Computed values

Mg₂CdZnSeS₃ [Pm, monoclinic] by AM05 => volume 23.3 Å³ per atom
BaCaMg₂In₂ [P3̄m1, trigonal] by PET-OMat-S (machine-learned potential) => volume 31.8 Å³ per atom
SrPdCuGe₂ [I4̄m2, tetragonal] by optB88-vdW => volume 19.6 Å³ per atom
NiAs-type NbS [P6₃/mmc, hexagonal] by DFT-LDA => volume 15.1 Å³ per atom [measured: volume = 15.42 Å³/atom (diffraction)]
Ta₂NbN₃ [P6̄2c, hexagonal] by r2SCAN+SOC => volume 11.4 Å³ per atom
Zn₂PbO₄ [Cmmm, orthorhombic] by HSE06 hybrid DFT => volume 12.6 Å³ per atom
MgCd₂ZnTe₄ [Cm, monoclinic] by r2SCAN meta-GGA => volume 33.2 Å³ per atom
K3InI4 [I4/mmm], +3% uniaxial strain along [100] by GGA-PBEsol => volume 43.1 Å³ per atom
rhombohedral Al₄C₃ [R3̄m, rhombohedral], uniaxial strain ε = -4.5% along [11̄00] by optB88-vdW => volume 11.3 Å³ per atom [measured: unstrained Al4C3 (R-3m): volume = 11.42 Å³/atom (diffraction)]
ScAl₅N₆ [P31m, trigonal] by r2SCAN-L => volume 10.9 Å³ per atom
CaAgCuSi₂ [I4̄m2, tetragonal] by r2SCAN+SOC => volume 17.6 Å³ per atom
Ti₄Ta₄CrMo [P1̄, triclinic], biaxially strained by -2.4% in the (001) plane by HSE06 hybrid DFT => volume 16.2 Å³ per atom
B₄PAsSb₂ [Amm2, orthorhombic] by PET-MAD-S 1.6+D3(BJ) (machine-learned potential) => volume 15.0 Å³ per atom
SnGe2Te3 [Cm] by HSE06 hybrid DFT => volume 29.6 Å³ per atom
CaHfN₂ [R3̄m, rhombohedral] by PET-MAD-S 1.6 (machine-learned potential) => volume 12.9 Å³ per atom
Cs₂NaSbBr₆ [Fm3̄m, cubic] by MS-B86bl => volume 40.4 Å³ per atom
KAg2PSe4 [I-42m] by r2SCAN meta-GGA => volume 26.1 Å³ per atom
MgCd3Hg2Te6 [P3m1], +3.6% uniaxial strain along [1-100] by r2SCAN meta-GGA => volume 35.5 Å³ per atom
Ga₄NP₂Bi [Pmm2, orthorhombic] by HSE06 hybrid DFT => volume 20.2 Å³ per atom
Cs₂SeF₂Br₄ [I4/mmm, tetragonal] by rMS-RPBEl => volume 40.4 Å³ per atom
LiTlCd₂F₄Cl₂ [I4mm, tetragonal], at p = 1 GPa by r2SCAN meta-GGA => volume 19.9 Å³ per atom
Sr4Au [P2/m] by MS-B86bl => volume 50.5 Å³ per atom
MgCdSn₂P₂As₂ [P1, triclinic] by revPBE0 => volume 26.8 Å³ per atom
CdBiO₂I [I4mm, tetragonal] by r2SCAN+D4 => volume 20.5 Å³ per atom